Within PBEsol, Ga6PSb5 in Cm is found to have a calculated electronic band gap of 0.00 eV.
Within PBEsol, AlB2N2P in Cm (-1.5% uniaxial strain along [001], other dimensions held) is found to have a calculated electronic band gap of 0.56 eV.
Within HSEsol, MgZn3S4 (magnesium zinc sulfide) in P3m1 (+1% biaxial strain in the (0001) plane) is found to have a calculated electronic band gap of 3.45 eV. When Zn0.75Mg0.25S (alloy, P63mc) is measured, the band gap is 3.95 eV (film, 300 K, optical transmission).
Within PBE, calcite-type MnCO3 (+1.5% shear strain between [0001] and [11-20]) (remark: not the ground state; doubtful) is found to have a calculated electronic band gap of 2.05 eV.
BiFeO3 (bismuth iron oxide) in R3m was studied in HSE06, where its calculated electronic band gap equals 3.56 eV.
Within HSE06@PBE, CdTeMoO6 in P-421m (-4.5% biaxial strain in the (001) plane) is found to have a calculated electronic band gap of 4.25 eV. Experimentally, unstrained CdTeMoO6 (tetragonal, P-421m) has a band gap of 3.59 eV.
Within HSE06, cubic CsGeI3 in Pm-3m is found to have a calculated electronic band gap of 0.57 eV. In the lab, CsGeI3 (R3m) shows a band gap of 1.63 eV.
Within TPSS, NiW3 in Fm-3m is found to have a calculated electronic band gap of 0.00 eV.
TiSi2O6 in C2 (-0.75% biaxial strain in the (001) plane) was studied in HSEsol, where its calculated electronic band gap equals 5.94 eV.
Within PBEsol, WMoO6 (tungsten molybdenum oxide) in P4cc (+1% biaxial strain in the (001) plane, other dimensions held) is found to have a calculated electronic band gap of 0.64 eV.
Within HSE06@PBE, Al2O3 (aluminum oxide) in R3m (-0.75% uniaxial strain along [11-20]) is found to have a calculated electronic band gap of 5.79 eV. As measured, unstrained Al2O3 (phase not stated) has a band gap of 8.86 eV (perpendicular).
A15 Mo3Al in Pm-3n was studied in LDA (VWN), where its calculated electronic band gap equals 0.00 eV. Measurements on it find a band gap of 0 eV (A15, a metal, no gap).
A freestanding sheet of As2O3 was studied in PBE, where its calculated electronic band gap equals 3.91 eV.
Within HSE06@PBE, InGa3Se2S2 in P3m1 (+1% uniaxial strain along [11-20]) is found to have a calculated electronic band gap of 1.48 eV.
K2TaNbO6 (potassium tantalum niobium oxide) in P4/mmm was studied in r2SCAN, where its calculated electronic band gap equals 1.83 eV. Experiment gives KTa0.5Nb0.5O3 (alloy) a band gap of 3.6 eV.
6H-BaTiO3 (+1% uniaxial strain along [0001]) was studied in PBE, where its calculated electronic band gap equals 1.86 eV. When BaTiO3 (P4mm) is measured, the band gap is 3.2 eV (undoped).
Within PBE, ReO3-type WO3 (+1.6% biaxial strain in the (110) plane) is found to have a calculated electronic band gap of 0.64 eV. In experiments on WO3 (P21/c), the band gap is 2.7 eV (n-type).
Al6Ga2P7N in Cm (+3% shear strain between [001] and [010]) was studied in HSE06@PBE, where its calculated electronic band gap equals 1.32 eV.
Within PBEsol, 2H-Au (+1.8% shear strain between [1-100] and [0001]) is found to have a calculated electronic band gap of 0.00 eV. In the lab, unstrained Au (Fm-3m) shows a band gap of 0 eV (a metal, no gap).
MgZnO2 (magnesium zinc oxide) in Pm (-2.25% biaxial strain in the (001) plane) was studied in LDA, where its calculated electronic band gap equals 1.81 eV. Measurements on MgZnO2 (alloy, P63mc) find a band gap of 4.5 eV (film).
ScAlN2 (scandium aluminum nitride) in P3m1 (at 5 GPa) was studied in GW (G0W0@PBE), where its calculated electronic band gap equals 4.45 eV.
NaInCl4 (sodium indium chloride) in R-3m (at 3 GPa) was studied in HSE06@PBE, where its calculated electronic band gap equals 3.22 eV.
Mg3ZnO4 (magnesium zinc oxide) in Imma was studied in HSE06@PBE (remark: doubtful: the step to a band edge, which was taken from another method's bands, may not hold here), where its calculated electronic band gap equals 4.19 eV.
the Ta-Pt-Pd compound Ta6PtPd in P4/mmm was studied in WC, where its calculated electronic band gap equals 0.00 eV.